{"compound": "rutile O2Ru", "system": "+3% biaxial strain in the (110) plane, other dimensions held", "method": "PBEsol", "average DOS within approximately ±0.2 eV of the Fermi level [states/eV per atom]": 0.629, "Drude plasma energy ħω_p averaged over directions [eV]": 3.374, "direction-averaged ρλ [10⁻¹⁶ Ω m²]": 12.64, "strain energy [meV atom⁻¹]": 40.48, "mean biaxial stress (tension positive) [GPa]": 19.45, "observed": "unstrained O2Ru (P42/mnm): plasma energy 5.22 eV (Drude term of Drude-Lorentz fit, bulk)"}
{"compound": "beta1-AlCu3", "system": "+0.75% uniaxial strain along [111]", "method": "r2SCAN", "average DOS within approximately ±0.2 eV of the Fermi level [states/eV per atom]": 0.256, "average band velocity magnitude at EF [10⁵ m/s]": 12.20, "strain energy [meV atom⁻¹]": 0.577, "stress along the uniaxial loading direction (positive for tension) [GPa]": 2.074}
{"compound": "D022 Ni3V", "method": "optB88-vdW", "average DOS within approximately ±0.2 eV of the Fermi level [states/eV per atom]": 0.684, "average band velocity magnitude at EF [10⁵ m/s]": 2.693}
{"compound": "SSe5Ti2Zr", "space_group": "Cm, no. 8", "method": "optB88-vdW", "average DOS within approximately ±0.2 eV of the Fermi level [states/eV per atom]": 0.203}
{"compound": "Cu2Sc3Zn", "space_group": "P4/mmm, no. 123", "system": "-1% uniaxial strain along [110]", "method": "HSE06", "average DOS within approximately ±0.2 eV of the Fermi level [states/eV per atom]": 0.497, "strain energy [meV atom⁻¹]": 0.611, "stress along the uniaxial loading direction (positive for tension) [GPa]": -1.263}
{"compound": "Zr3C2", "space_group": "P-3m1", "method": "r2SCAN", "average DOS within approximately ±0.2 eV of the Fermi level [states/eV per atom]": 0.495}
{"compound": "SrLiO2", "space_group": "P4/mmm", "system": "on the lattice of SrAgO2", "method": "r2SCAN+D3(BJ)-ATM", "average DOS within approximately ±0.2 eV of the Fermi level [states/eV per atom]": 1.215, "average band velocity magnitude at EF [10⁵ m/s]": 1.797, "Drude plasma energy ħω_p averaged over directions [eV]": 3.158, "basal-plane Drude plasma energy ħω_p [eV]": 3.778, "direction-averaged ρλ [10⁻¹⁶ Ω m²]": 10.95, "basal-plane ρλ [10⁻¹⁶ Ω m²]": 7.881}
{"compound": "Ag3CdPt6", "space_group": "Pm, no. 6", "system": "+1.5% biaxial strain in the (010) plane", "method": "PBEsol", "average DOS within approximately ±0.2 eV of the Fermi level [states/eV per atom]": 0.639, "mean biaxial stress (tension positive) [GPa]": 5.047}
{"compound": "Al3AsInN3", "space_group": "Pm, no. 6", "system": "at 16 GPa", "method": "r2SCAN", "average DOS within approximately ±0.2 eV of the Fermi level [states/eV per atom]": 0.038}
{"compound": "AgSe3Ta", "space_group": "Cmcm, no. 63", "system": "on the lattice of AgTaS3", "method": "HSE06", "average DOS within approximately ±0.2 eV of the Fermi level [states/eV per atom]": 0.050}
{"compound": "AlSiW6", "space_group": "Pm-3, no. 200", "method": "LDA", "average DOS within approximately ±0.2 eV of the Fermi level [states/eV per atom]": 0.430}
{"compound": "Co2CuW", "space_group": "I4/mmm, no. 139", "system": "on the lattice of WRh2Cu", "method": "PBEsol", "average DOS within approximately ±0.2 eV of the Fermi level [states/eV per atom]": 0.712, "average band velocity magnitude at EF [10⁵ m/s]": 3.214, "highest spin magnetic moment among all atomic sites [μ_B]": 0.000}
{"compound": "As2Sn2TiZr", "space_group": "P4mm, no. 99", "method": "HSE06", "average DOS within approximately ±0.2 eV of the Fermi level [states/eV per atom]": 0.420}
{"compound": "Pd3Au", "space_group": "I4/mmm", "system": "-1.5% biaxial strain in the (100) plane", "method": "SCAN+rVV10", "average DOS within approximately ±0.2 eV of the Fermi level [states/eV per atom]": 1.427, "average band velocity magnitude at EF [10⁵ m/s]": 2.575, "strain energy [meV atom⁻¹]": 2.179, "mean biaxial stress (tension positive) [GPa]": -1.722}
{"compound": "Ga3AlN3As", "space_group": "Cm", "method": "N12", "average DOS within approximately ±0.2 eV of the Fermi level [states/eV per atom]": 0.057}
{"compound": "CuNa2S2Se2Si", "space_group": "Fmm2, no. 42", "method": "PBEsol", "average DOS within approximately ±0.2 eV of the Fermi level [states/eV per atom]": 0.520}
{"compound": "AlPt5", "space_group": "P-62m, no. 189", "system": "on the lattice of Pt5In", "method": "r2SCAN-L", "average DOS within approximately ±0.2 eV of the Fermi level [states/eV per atom]": 1.071}
{"compound": "Au2PdZn2", "space_group": "R-3m, no. 166", "system": "at 4.5 GPa", "method": "r2SCAN", "average DOS within approximately ±0.2 eV of the Fermi level [states/eV per atom]": 0.206}
{"compound": "CrSe", "space_group": "P63/mmc, no. 194", "method": "optB86b-vdW", "remark": "not the ground state", "average DOS within approximately ±0.2 eV of the Fermi level [states/eV per atom]": 0.722, "average band velocity magnitude at EF [10⁵ m/s]": 3.520, "spin polarization P close to the Fermi level [%]": 44.66, "highest spin magnetic moment among all atomic sites [μ_B]": 3.281, "observed": "ordered moment 2.9 μB (powder, for Cr, in the basal plane, neutron diffraction)"}
{"compound": "Mo2PtW", "space_group": "Ama2, no. 40", "method": "OFR2", "average DOS within approximately ±0.2 eV of the Fermi level [states/eV per atom]": 0.936}
{"compound": "BaCu2Mg2", "space_group": "I4/mmm, no. 139", "system": "+0.75% uniaxial strain along [001]", "method": "HSE06", "average DOS within approximately ±0.2 eV of the Fermi level [states/eV per atom]": 0.461, "strain energy [meV atom⁻¹]": 0.061, "stress along the uniaxial loading direction (positive for tension) [GPa]": 0.211}
{"compound": "LuSi2SrZn2", "space_group": "P-3m1, no. 164", "system": "on the lattice of SrLaZn2Si2", "method": "r2SCAN", "average DOS within approximately ±0.2 eV of the Fermi level [states/eV per atom]": 0.420, "Drude plasma energy ħω_p averaged over directions [eV]": 2.991, "basal-plane Drude plasma energy ħω_p [eV]": 3.579, "Drude plasma energy ħω_p along the c axis [eV]": 1.100, "direction-averaged ρλ [10⁻¹⁶ Ω m²]": 25.93, "basal-plane ρλ [10⁻¹⁶ Ω m²]": 18.64}
{"compound": "IrPtSi", "space_group": "P4/nmm, no. 129", "method": "PBEsol", "average DOS within approximately ±0.2 eV of the Fermi level [states/eV per atom]": 0.492, "single-crystal elastic constant C11 [GPa]": 285.6, "single-crystal elastic constant C12 [GPa]": 180.2, "single-crystal elastic constant C13 [GPa]": 197.9, "single-crystal elastic constant C33 [GPa]": 358.8, "single-crystal elastic constant C44 [GPa]": -1.89}
{"compound": "As2Mo", "space_group": "C2/m, no. 12", "system": "+1.6% biaxial strain in the (001) plane", "method": "HISS", "average DOS within approximately ±0.2 eV of the Fermi level [states/eV per atom]": 0.179, "strain energy [meV atom⁻¹]": 8.928, "mean biaxial stress (tension positive) [GPa]": 5.367}